Within MS-PBEl, beta-NiC₂O₄ is found to have a maximum site-projected spin moment of 1.690 μ_B.
Within DFT (r2SCAN), monoclinic Cs2 Cu1 Se3 Sn1 Te1 (Cm) is found to have a maximum site-projected spin moment of 0.296 μ_B.
Within DFT (PBEsol), cubic barium osmium cobalt oxide Ba₂OsCoO₆ (Fm-3m) (remark: not the ground state) is found to have a maximum site-projected spin moment of 2.568 μ_B, a ν_VRH of 0.327, an isotropic aggregate VP of 5.342 km/s, a transverse wave speed cT in a polycrystalline solid of 2.707 km/s and a θD from elastic constants of 387.6 K.
Within PBEsol+U, rhombohedral nickel cobalt hafnium oxide NiCo₂HfO₆ (R3) (+0.8% (0001) biaxial strain) (remark: doubtful: the run may have ended in a false, metastable or unconverged electronic or spin state) is found to have a maximum site-projected spin moment of 2.890 μ_B.
Within DFT (r2SCAN), trigonal sodium barium vanadium fluoride NaBaVF₆ (P312) (+1% (0001) biaxial strain) is found to have a maximum site-projected spin moment of 1.858 μ_B, a strain energy of 0.477 meV/atom and a mean in-plane normal stress in the tension-positive convention of 0.613 GPa.
NiGeF4 (C2/c) (at 3 GPa) was studied in optB86b-vdW, where its maximum site-projected spin moment equals 1.658 μ_B.
orthorhombic strontium chromium oxide Sr₂Cr₂O₅ (Pmmm) (lattice fixed to that of Sr₂Ti₂O₅) was studied in hybrid DFT (HSE06), where its maximum site-projected spin moment equals 2.910 μ_B.
orthorhombic Fe-Pd-Au compound FePd₄Au (Pmmm) (uudd state) was studied in DFT (PBEsol), where its maximum site-projected spin moment equals 3.155 μ_B, its energy difference E − E(ferromagnetic start) equals 74.42 meV per Fe atom and its N(E) within ~0.4 eV of EF equals 0.985 states/eV per atom.
tetragonal barium manganese oxide Ba₂MnO₄ (I4/mmm) was studied in DFT (PBEsol), where its maximum site-projected spin moment equals 2.551 μ_B.
rhombohedral gadolinium aluminum hydride GdAlH₆ (R-3m) (lattice fixed to that of PrAlH₆) was studied in DFT (PBEsol), where its maximum site-projected spin moment equals 6.767 μ_B.
Mn2CuGe (P4/mmm) (spins parallel) was studied in DFT (PBEsol), where its maximum site-projected spin moment equals 2.502 μ_B, its N(E) within ~0.4 eV of EF equals 0.651 states/eV per atom and its spin polarization near EF equals -9.24 %.
Within MGGAC, tetragonal Ti-Ir-Co compound Ti₄IrCo (P4/mmm) ([100]–[001] shear strain: +3.6%) (remark: doubtful) is found to have a maximum site-projected spin moment of 1.211 μ_B.
MgV2O5 (Cmcm) (-2.4% uniaxial strain along [001]) was studied in hybrid DFT (HSE06), where its maximum site-projected spin moment equals 1.029 μ_B.
In experiments on KMnF3 (Pnma), the ordered moment is 4.8 μB (for Mn, give or take 0.2, at 10 K, by neutron diffraction, on a powder). Within hybrid DFT (HSE06), tetragonal KMnF₃ (I4/mcm) (remark: not the ground state) is found to have a maximum site-projected spin moment of 4.651 μ_B.
tetragonal silver cobalt tin sulfide Ag₂CoSnS₄ (I-4) (+1% (001) biaxial strain) was studied in r²SCAN+rVV10, where its maximum site-projected spin moment equals 2.356 μ_B.
Within hybrid DFT (HSE06), Ba2CoZnO2S2 (P3m1) (+1.2% biaxial strain in the (0001) plane) is found to have a maximum site-projected spin moment of 2.317 μ_B.